{"formula": "CaAg10P2", "sg": "I4/mmm, #139", "xc": "r²SCAN", "cell volume per atom [A^3/atom]": 17.9}
{"formula": "LaPt5", "sg": "P6/mmm, #191", "xc": "r²SCAN", "current spin polarization (I_maj − I_min)/(I_maj + I_min) [%]": 0.0, "smallest unscreened plasma frequency for any polarisation direction [eV]": 4.20, "max. eigenvalue of the ωp tensor [eV]": 6.12, "electron mean free path–resistivity product λρ_0 [10⁻¹⁶ Ω m²]": 11.0, "best-axis resistivity scaling figure of merit ρ0 × λ [10⁻¹⁶ Ω m²]": 7.2, "worst-axis ρλ product [10⁻¹⁶ Ω m²]": 14.8}
{"formula": "K2O", "sg": "Pnma", "xc": "r²SCAN", "magnetic moment [Bohr magnetons per atom]": 0.00}
{"formula": "Mo2AlSi3", "sg": "C2", "xc": "r²SCAN", "cell volume per atom [A^3/atom]": 13.8}
{"formula": "Ba2NiIrI", "sg": "P-6m2, #187", "xc": "r2SCAN+rVV10", "ΔEf [eV atom⁻¹]": -0.80}
{"formula": "CsAg3Te2", "sg": "C2/m", "xc": "HSE06", "calculated bandgap energy [eV]": 1.08}
{"formula": "Zr2VSb", "sg": "I-42m, #121", "case": "spin-unpolarized", "xc": "r²SCAN", "mass density [g/cm^3]": 7.20, "cohesive energy [eV atom⁻¹]": 4.96, "total DOS at the Fermi energy [per eV per atom]": 1.092}
{"formula": "NaAuTe", "sg": "Cmcm", "xc": "HSE06", "calculated minimum direct energy gap [eV]": 2.60, "mass density [g/cm^3]": 6.25, "formation energy with respect to competing phases [meV/atom]": 20}
{"formula": "HfPI", "sg": "Pmmn, #59", "xc": "derived from a calculation of effective masses (r2SCAN on HSE06+D3's structure, without spin-orbit coupling)", "⟨mh*⟩ parallel to the layers (r²SCAN) [m0]": 0.17}
{"formula": "RbAuS", "sg": "Cmcm", "case": "gap: HSE06, wavelength: 589, thickness: 500", "xc": "an independent-particle absorption spectrum (r2SCAN, shifted to HSE06's gap)", "V-number": 14.2}
{"formula": "Zr2Se3", "sg": "R3m, #160", "xc": "r2SCAN+D4", "ΔEf [eV atom⁻¹]": -1.49}
{"formula": "SrAsBr", "sg": "P21/m", "case": "gap: HSE06, wavelength: 589, thickness: 500", "xc": "r2SCAN+rVV10 with independent particles and HSE06's gap, where absorption reaches 1 per μm", "remark": "1.51 eV above the gap", "photon energy at which the absorption coefficient reaches 1 μm⁻¹ [eV]": 2.16}
{"formula": "BaIn6", "sg": "R-3m, #166", "xc": "r²SCAN", "photon-energy span of the hyperbolic band [eV]": 0.00, "CIE 1976 a,b chroma": 1, "L* colour parameter": 87, "red–green coordinate a*": 0.00, "CIELAB yellow-blue coordinate b*": 1, "minimum plasma frequency over polarization directions [eV]": 3.03}
{"formula": "RuZn3", "sg": "I4/mmm, #139", "xc": "r²SCAN", "ΔEf [eV atom⁻¹]": -0.11}
{"formula": "Tl4Ta2S11", "sg": "P-1, #2", "xc": "r2SCAN+rVV10", "mass density [g/cm^3]": 5.88, "formation energy with respect to competing phases [meV/atom]": -12, "cohesive energy [eV atom⁻¹]": 4.19}
{"formula": "YAlSi", "sg": "Cmcm", "xc": "optB86b-vdW", "ΔEf [eV atom⁻¹]": -0.67}
{"formula": "mackinawite (FeS)", "sg": "P4/nmm, #129", "xc": "r²SCAN", "magnetic moment [Bohr magnetons per atom]": 0.00}
{"formula": "NaCuHfSe3", "sg": "Cmcm, #63", "xc": "r²SCAN", "mean effective mass m* of the heavier charge carrier [m0]": 0.53}
{"formula": "PbI2", "sg": "P21/m", "xc": "r2SCAN+rVV10", "remark": "without LO-TO splitting", "top zone-centre optical mode [1/cm]": 106, "experiment": "PbI2 (layered hexagonal, P-3m1): highest zone-centre phonon 94.1 cm⁻¹ (film, 300 K, Raman)"}
{"formula": "Ge2TeSe", "sg": "R3m, #160", "xc": "r2SCAN+rVV10", "formation energy with respect to competing phases [meV/atom]": 16}
{"formula": "Sc3Rh2Ir", "sg": "P-3m1, #164", "xc": "r²SCAN", "line resistivity at 8 nm linewidth and 300 K (square cross-section, r2SCAN) [μΩ-cm]": 28.2}
{"formula": "NaLuGe", "sg": "F-43m", "case": "temperature: 300, grain: 50", "xc": "Boltzmann equation in PET-MAD, on a structure that the potential relaxed and DFT didn't", "coherence fraction κC/κL at 300 K (MLIP, BTE) [%]": 1, "relative contribution of four-phonon processes to the scattering of heat-carrying modes at 300 K, from the Boltzmann transport equation with a machine-learned potential [%]": 14, "phonon mean free path at 50% cumulative lattice thermal conductivity at 300 K (BTE, machine-learning potential) [nm]": 624.4, "κl,avg (grain size 50 nm, 300 K, MLIP-BTE) [W/mK]": 2.43}
{"formula": "BaAu2H2", "sg": "R3m", "xc": "PBEsol", "magnetic moment [Bohr magnetons per atom]": 0.00}
{"formula": "TlIF6", "sg": "R-3, #148", "xc": "r2SCAN+rVV10", "cell volume per atom [A^3/atom]": 16.1}